formula & symmetry & system & functional & remark & volume [A^3/atom] & measured \\
\hline
Ba2ZrTiO6 & P4mm & +2% uniaxial strain along [100] & rigid-ion Morse (force field) & doubtful & 13.9 & - \\
MnCoGe & P63/mmc & - & GGA-PBEsol & - & 11.7 & - \\
NbMnFe4 & P-6m2 & +1% biaxial strain in the (0001) plane & GGA-PBE & - & 12.9 & - \\
BaSe3 & P-421m & +3% uniaxial strain along [100] & DFT-LDA & - & 26.3 & unstrained BaSe3 (P-421m): volume 28.15 Å³/atom (diffraction) \\
Al1 As1 Ga1 P1 & #25 & P = 3 GPa & GFN1-xTB (tight binding) & - & 21.3 & - \\
indium arsenide (InAs) & #129 & - & PBE+D3(BJ) & - & 23.4 & InAs (F-43m): volume 27.79 Å³/atom (diffraction) \\
ilmenite-type MnSnO₃ & - & -3% biaxial strain parallel to (0001) & GGA-PBEsol & - & 11.6 & unstrained MnSnO3 (R-3): volume 12.02 Å³/atom (diffraction) \\
nickel zinc carbide (Ni₂ZnC) & #225 & - & PET-OMat-S (machine-learned potential) & - & 10.2 & - \\
Ni3Fe & R-3m & +1% biaxial strain in the (11-20) plane & PET-OMat-S (machine-learned potential) & - & 11.1 & unstrained Ni3Fe (Pm-3m): volume 11.14 Å³/atom (diffraction) \\
Al4TeSe2S & P3m1 & - & PBEsol+D3(BJ) & - & 24.0 & - \\
gold iodide (Au₂I₃) & #167 & P = 8 GPa & AM05 & - & 26.2 & - \\
copper silver iodide (Cu₃AgI₄) & #215 & - & r2SCAN meta-GGA & - & 29.1 & - \\
Pb1 S1 Te1 Zn1 & #123 & P = 1.5 GPa & GGA-PBEsol & - & 24.2 & - \\
TiCoCu₂ intermetallic & #99 & - & PET-OMAD-S (machine-learned potential) & - & 12.1 & - \\
silver sodium oxide (AgNaO) & #123 & P = 2.5 GPa & PET-MAD-S 1.6 (machine-learned potential) & - & 14.7 & AgNaO (I-4m2) at ambient pressure: volume 17.37 Å³/atom (diffraction) \\
TiTaRu₂ intermetallic & #123 & - & GGA-PBEsol & - & 14.8 & - \\
body-centered cubic K & - & - & SevenNet-0 (machine-learned potential) & - & 75.7 & volume 75.62 Å³/atom (diffraction) \\
Se5 Te3 W4 & #156 & uniaxial strain ∥ [11̄00]: -0.5% & PBE+D3(BJ) & - & 21.3 & - \\
Cl1 I5 Rb2 Sn1 & #107 & P = 2 GPa & GGA-PBE & - & 38.4 & - \\
indium aluminum nitride (InAl₅N₆) & #146 & - & GGA-PBEsol & - & 11.2 & - \\
TiCoNiSi2 & I-4m2 & - & GGA-PBEsol & - & 12.5 & - \\
hafnium titanium nitride (HfTiN) & #65 & uniaxial strain ∥ [010]: -1.2% & GGA-PBE & - & 13.9 & - \\
niobium nickel silicide (NbNiSi₄) & #22 & P = 2 GPa & PET-MAD-S 1.6 (machine-learned potential) & - & 13.3 & - \\
S5 Se2 Te1 Zr4 & #8 & - & GGA-PBEsol & - & 24.0 & - \\